## ordered Hf0.25Zr0.75O2 (C2/m, No. 12), P = 4 GPa
PET-MAD-S 1.6 (machine-learned potential) results
cell volume per atom: 10.7 Å^3/atom

## PbZn3S4 (P3m1, No. 156)
DFT-LDA results
cell volume per atom: 21.4 Å^3/atom

## TiSiO4 (F-43m, No. 216)
MACE-MPA-0 (machine-learned potential) results
lowest ω_opt(Γ) (< 0 if imaginary): -57.94 cm^-1

## Sb2Se2Te, atomically thin sheet
r2SCAN meta-GGA results
calculated minimum vertical band gap: 1.083 eV

## Hf2Ti2TaN5 (R3m)
SevenNet-0 (machine-learned potential) results
remark: without LO-TO splitting
highest phonon wavenumber at q = 0 (without LO–TO splitting): 560 cm^-1

## TiVO4 (I-4m2, No. 119), I-4m2 symmetry prior to optimization
WC results
remark: doubtful: it includes the strain energy of another functional's geometry
E_f: -2.83 eV/atom

## ordered MoS1.5Se0.5 (Pmm2, No. 25), +3.6% isotropic strain within the (010) plane
PBE+D3(BJ) results
elastic strain energy: 34.88 meV atom⁻¹
direction-averaged in-plane stress σip (positive for tension): 8.383 GPa

## W5Co3Pt2 (P4/mmm)
revPBE results
DOS within ~0.2 eV of EF: 0.658 states/eV per atom

## Sr2Sn2O5Te (I422), at 2 GPa
GGA-PBEsol results
cell volume per atom: 16.2 Å^3/atom

## ordered Mg0.25Zn0.75O (Amm2, No. 38), -1% uniaxial strain parallel to [010]
GW (G0W0@PBEsol) results
calculated bandgap: 2.53 eV
observed: Mg0.25Zn0.75O (alloy, P63mc): band gap 3.83 eV (film, optical absorption)

## CaAu5 (F-43m, No. 216)
r2SCAN meta-GGA results
remark: doubtful: the k-mesh, or the interpolation on it, may be too coarse
D(EF): 0.310 states/eV per atom

## CoNi3B2 (Fmm2), +3% uniaxial strain along [001], other dimensions held
GGA-PBE results
DOS within ~0.2 eV of EF: 0.773 states/eV per atom
spin polarisation of the electronic states near the Fermi level: -17.45 %
largest atomic spin magnetic moment: 0.746 Bohr magnetons
elastic strain energy: 10.15 meV atom⁻¹
uniaxial stress σ (positive in tension): 11.79 GPa

## FePt3 (P4/mmm, No. 123)
GGA-PBEsol results
E_f: -0.19 eV/atom
observed: FePt3 (Pm-3m): formation enthalpy -82.78 kJ/mol (high-temperature direct synthesis calorimetry)

## YMn6Sn6 (P6/mmm, No. 191), in the ZrMn6Sn6 lattice
optB88-vdW results
net magnetic moment μ: 0.94 Bohr magnetons per atom

## NaTl (Fd-3m)
r2SCAN+SOC results
remark: without LO-TO splitting
highest phonon wavenumber at q = 0 (without LO–TO splitting): 157 cm^-1

## InAl3N4 (P3m1), on the lattice of GaAl3N4
TASK results
calculated minimum vertical band gap: 2.500 eV